Calculated properties

Calculations on Ba2NF (R-3m) (at 4 GPa) with DFT-r2SCAN yield an atomic volume of 21.5 Å3/atom.

With DFT-PBEsol, we obtain for MgIn$_2$SnAs$_4$ (I$\bar{4}$2m, no. 121) (pressurized to 0.5 GPa) an atomic volume of 27.6 Å3/atom.

With MACE-MPA-0+D3(BJ) (machine-learned potential), we obtain for Ba$_3$GeSe$_5$ (I4/mcm, no. 140) an atomic volume of 30.3 Å3/atom.

Calculations on Sc$_2$FeRuIn$_2$ (Amm2, no. 38) (+2.4% uniaxial deformation along [100]) with DFT-r2SCAN yield an atomic volume of 17.9 Å3/atom.

With DFT-PBEsol, we obtain for MnPt$_2$ (Immm, no. 71) (remark: not the ground state) an atomic volume of 14.3 Å3/atom.

Calculations on Pt$_3$Si$_2$ (R$\bar{3}$m, no. 166) with optPBE-vdW yield an atomic volume of 16.9 Å3/atom.

Calculations on Zr$_2$Nb (Cmcm, no. 63) with PET-OMAD-S (machine-learned potential) (remark: doubtful) yield an atomic volume of 20.4 Å3/atom.

Calculations on Ru$_2$Cu (I4/mmm, no. 139) with r²SCAN+SOC yield an atomic volume of 13.0 Å3/atom.

Calculations on MgCd$_2$S$_3$ (P3m1, no. 156) with DFT-HSE06 yield an atomic volume of 24.6 Å3/atom.

With PET-MAD-S 1.6 (machine-learned potential), we obtain for NaLiNb$_2$O$_4$ (P$\bar{6}$m2, no. 187) (2/2 superlattice) an atomic volume of 10.2 Å3/atom.

Calculations on TiRu$_2$Al$_3$ (Pm, no. 6) with DFT-PBEsol yield an atomic volume of 14.5 Å3/atom.

Calculations on Ga$_3$NPAs (P3m1, no. 156) (pressurized to 10 GPa) with rev-vdW-DF2 yield an atomic volume of 16.7 Å3/atom.

With DFT-HSE06, we obtain for MgGeN2 (P63/mmc) an atomic volume of 13.9 Å3/atom.

With DFT-HSE06, we obtain for Ti₂TaNbCu₈ (C2/m) an atomic volume of 13.4 Å3/atom.

With DFT-PBEsol, we obtain for TaVIr6Al4 (I4/mmm) (+2.4% uniaxial strain along [001]) an atomic volume of 13.9 Å3/atom.

Calculations on Mg$_4$S$_2$SeTe (P4mm, no. 99) with SCAN+rVV10 yield an atomic volume of 20.6 Å3/atom.

With MACE-MPA-0 (machine-learned potential), we obtain for rhombohedral KNbO$_3$ (R3m, no. 160) an atomic volume of 13.7 Å3/atom. Measurements on KNbO3 (P4mm) find a volume of 12.98 Å³/atom (diffraction).

With DFT-HSE06, we obtain for MgGaPd$_2$ (Fm$\bar{3}$m, no. 225) an atomic volume of 15.0 Å3/atom.

Calculations on L12 PtFe$_3$ with EAM (force field) yield an atomic volume of 11.9 Å3/atom. In experiments on it, the volume is 14.49 Å³/atom (diffraction).

Calculations on HgGeCl$_6$ (R$\bar{3}$, no. 148) with optB88-vdW yield an atomic volume of 23.8 Å3/atom.

With HISS, we obtain for Pt9Al2Ga (P-3m1) an atomic volume of 14.5 Å3/atom.

Calculations on Ag2HgGeS4 (I-4) with optB88-vdW yield an atomic volume of 23.8 Å3/atom.

With r²SCAN+SOC, we obtain for ZrPtPdAu (Pmmm, no. 47) an atomic volume of 16.9 Å3/atom.

With DFT-PBEsol, we obtain for Sr$_2$YAgS$_4$ (P2/m, no. 10) an atomic volume of 23.4 Å3/atom.

With DFT-PBEsol, we obtain for SnZrCl$_6$ (R$\bar{3}$, no. 148) an atomic volume of 26.9 Å3/atom.

With DFT-PBEsol, we obtain for AgSbF$_6$ (R$\bar{3}$, no. 148) (pressurized to 12 GPa) (remark: doubtful) an atomic volume of 12.1 Å3/atom. When AgSbF6 (Ia-3) at ambient pressure is measured, the volume is 14.70 Å³/atom (diffraction).

Calculations on Ga$_2$Te$_5$ (I4/m, no. 87) (+1.2% uniaxial deformation along [001]) with PET-OMAD-S (machine-learned potential) yield an atomic volume of 30.3 Å3/atom.

With DFT-r2SCAN, we obtain for Mg4SnS5 (Immm) an atomic volume of 19.2 Å3/atom.

Calculations on Sr3CaO4 (Pm-3m) (-1% uniaxial strain along [001]) with DFT-PBEsol yield an atomic volume of 16.1 Å3/atom.

Calculations on LaAgMo$_2$O$_8$ (I$\bar{4}$, no. 82) ((001) biaxial strain, ε = +3%) with r²SCAN+rVV10 yield an atomic volume of 14.1 Å3/atom.

With DFT (LDA), we obtain for Li2TlI3 (P-4m2) (at 3 GPa) an atomic volume of 28.5 Å3/atom.

Calculations on RbAu (Fm$\bar{3}$m, no. 225) with DFT (LDA) yield an atomic volume of 35.7 Å3/atom. Experimentally, RbAu (Pm-3m) has a volume of 34.41 Å³/atom (293 K, diffraction).